Calculated properties

| Formula | Symmetry | Method | Result | observed |
|---|---|---|---|---|
| HoMgCu₄ | No. 216 | r2SCAN meta-GGA | energy of formation -0.25 eV/atom | - |
| GdGa₂ | No. 194 | DFT (PBE) | volume 21.7 Å³/atom | GdGa2 (P6/mmm): volume 21.30 Å³/atom (diffraction) |
| ScVC2 | R-3m | r2SCAN meta-GGA | energy of formation -0.57 eV/atom | - |
| Ba₂LaPaO₆ | No. 225 | r2SCAN meta-GGA | volume 18.5 Å³/atom | - |